Simulation summary

Crystal  Space group  System  experiment  Theory  Remark  Result
α-GeTe  R3m  -  band gap = 0.6 eV (distorted rock salt)  LDA  -  computed largest energy gap near the Fermi level 0.464 eV; computed energy gap between occupied and unoccupied states 0.464 eV
trigonal ordered ZnS₀.₅Se₀.₅  P3m1  substitutional I on the Se site (I_Se), 11.1% I-doped, under +1% (0001) epitaxial strain  -  PBE+D3(BJ)  -  computed largest energy gap near the Fermi level 1.372 eV; computed energy gap between occupied and unoccupied states 0.000 eV
(1 0 0)-oriented marcasite RuP₂ surface  -  5.1 Å slab  bulk RuP2 (Pnnm): optical gap = 0.8 eV (300 K, direct)  HSE  -  computed E_gap 0.00 eV
rhombohedral Bi₂Te₃  R-3m  2D slab, 3 monolayers  -  PET-OMAD-S+D3(BJ) (machine-learned potential)  -  energy of cleavage 0.72 J m-2
Mg3ZnO4  R-3m  N substituting for O (next to 6 Mg), 1 in 36  -  r²SCAN  -  computed largest energy gap near the Fermi level 2.284 eV; computed energy gap between occupied and unoccupied states 1.098 eV
tetragonal Ba₂Mn₃As₂O₂  I-4m2  substitutional Ge on the As site (Ge_As), site fraction 1/8  -  GGA-PBEsol  -  substitutional energy 0.93 eV
(1 0 0)-oriented tetragonal Ga₂AlNAs₂ surface  I-4m2  7.6 Å slab  -  PBEsol+D3(BJ)  -  computed E_gap 0.00 eV
trigonal ZnSiN₂  P3m1  -  -  GGA-PBE  -  lowest q = 0 optical phonon frequency ν_opt (minus sign if imaginary) 164.1 cm-1
(1 1 1)-oriented antifluorite K₂S surface  -  12.7 Å slab  -  HSE06@PBE  -  E_vac − E_CBM 1.00 eV
(0 1 0)-oriented monoclinic In₃Al₂GaP₃As₃ surface  Cm  12.3 Å slab  -  r²SCAN  -  E_vac − E_CBM 4.03 eV
Cu3Pt  Pm-3m  (111) surface, 8.5 Å film  -  GGA-PBE  doubtful: it includes the strain energy of another functional's geometry  γ_surf 1.33 J m-2
ordered Hf₀.₅Zr₀.₅Si  -  thin (010)-oriented layer, thickness: approx. 11 Å, indexing: ordered cell, substitution: Nb for outermost Zr  -  r²SCAN  -  WF 4.32 eV